Calculated properties

r2SCAN+D3(BJ)-ATM predicts that Na2PtS2(010) surface (Immm) (6.6 Å film) has a conduction band minimum below the vacuum level of 3.19 eV. r²SCAN predicts that the (11-20) surface of SrVZnF6 (P312) (10.8 Å film) has a conduction band minimum below the vacuum level of 2.50 eV. LDA gives pseudobrookite O5Sc2Ti(001) surface (20.0 Å film) a conduction band minimum below the vacuum level of 4.38 eV. HSE06 gives CsHNaP(11-20) surface (P3m1) (15.2 Å film) a conduction band minimum below the vacuum level of 1.69 eV. PBEsol predicts that Hg3Se2Te2Zn(11-20) surface (R3m) (8.8 Å film) has a conduction band minimum below the vacuum level of 4.36 eV. PBEsol predicts that the (11-20) surface of IrF3 (R-3c) (7.4 Å film) has a conduction band minimum below the vacuum level of 6.53 eV. vdW-DF gives the (110) surface of ScInZnSe3 (Cmcm) (11.2 Å film) a conduction band minimum below the vacuum level of 3.41 eV. r2SCAN+SOC predicts that CdHg4S6Zn(010) surface (Cm) (6.1 Å film) has a conduction band minimum below the vacuum level of 4.39 eV. HSE06+D3 gives a sheet of ZrSe2I2 (C2/m) (2 layers) a conduction band minimum below the vacuum level of 4.21 eV. LDA gives Ge2Se2SnTe(110) surface (Cmc21) (5.7 Å film) a conduction band minimum below the vacuum level of 3.83 eV. HSE06 gives AsHSr(110) surface (P21/m) (6.3 Å film) a conduction band minimum below the vacuum level of 2.15 eV. LDA predicts that a two-dimensional crystal of Mo2Nb2S3Se5 (Cm) (1 layer) (remark: doubtful) has a conduction band minimum below the vacuum level of 5.89 eV. HSE06 gives Cs2F6RuTl(110) surface (Fm-3m) (6.5 Å film) a conduction band minimum below the vacuum level of 2.29 eV. LDA gives Ba4BrSbTe2(100) surface (I4/mmm) (10.3 Å film) a conduction band minimum below the vacuum level of 2.80 eV. sX-LDA gives AlAsCaO(11-20) surface (P63mc) (5.8 Å film) a conduction band minimum below the vacuum level of 2.98 eV. WC predicts that the (100) surface of Cs2CdGeTe4 (I-42m) (13.5 Å film) has a conduction band minimum below the vacuum level of 3.98 eV. v2-sregTM gives CsFS2Th(010) surface (P21/m) (8.4 Å film) a conduction band minimum below the vacuum level of 2.19 eV. HSE06 predicts that InSbTe2(10-10) surface (R-3m) (6.4 Å film) has a conduction band minimum below the vacuum level of 4.51 eV. r2SCAN+D3(BJ) predicts that Ga5N2P3(100) surface (Imm2) (5.4 Å film) has a conduction band minimum below the vacuum level of 4.39 eV. PBEsol gives AsBi3Te3(010) surface (P21/m) (4.3 Å film) a conduction band minimum below the vacuum level of 4.35 eV. HSE06 gives I5K3Na2(010) surface (Immm) (3.4 Å film) a conduction band minimum below the vacuum level of 1.60 eV. r²SCAN predicts that SSn(100) surface (I4/m) (11.1 Å film) has a conduction band minimum below the vacuum level of 3.83 eV. In experiments on SSn (orthorhombic (GeS-type, Pnma)), the electron affinity is 3.78 eV ((100) face, photoemission plus optical absorption). PBEsol predicts that the (100) surface of InAlS2 (C2) (20.0 Å film) has a conduction band minimum below the vacuum level of 3.46 eV. HSE12s predicts that the (010) surface of Pb4SnSe4Te (Cm) (4.3 Å film) has a conduction band minimum below the vacuum level of 3.22 eV. PBEsol+D3 gives a slab cut parallel to the (101) plane of AsBaCaF (about 8 Å thick (on the ordered crystal's own axes)) a conduction band minimum below the vacuum level of 1.24 eV. PBEsol predicts that the (010) surface of Sr2Zn3O5 (Immm) (4.2 Å film) has a conduction band minimum below the vacuum level of 3.05 eV. r²SCAN predicts that As5GaIn4(100) surface (I-4) (9.5 Å film) has a conduction band minimum below the vacuum level of 3.80 eV. HISS gives the (001) surface of CsTeSe3 (P21/c) (13.1 Å film) a conduction band minimum below the vacuum level of 2.84 eV. HSE06 predicts that the (110) surface of ZnO (I4/m) (11.6 Å film) has a conduction band minimum below the vacuum level of 3.71 eV. Experiment gives ZnO (P63mc) an electron affinity of 4.3 eV (n-type). HSE06 gives Cl5CoLa4(010) surface (C2/m) (8.7 Å film) a conduction band minimum below the vacuum level of 1.88 eV. HSE06 gives BiCa2CdSb(100) surface (Cmc21) (9.3 Å film) a conduction band minimum below the vacuum level of 3.42 eV. BLYP predicts that a (001) film of AgCl (about 8 Å thick) has a conduction band minimum below the vacuum level of 4.35 eV.